Calculated properties

Crystal, Symmetry, lab value, Method, Calculated band gap E_g [eV]
Cs3NbCl8, P63mc, -, HSE06, 1.91
Ca₂CdAs₂, Cm, band gap 1.0 eV (UV/vis absorption), G0W0 with spin-orbit coupling, 1.60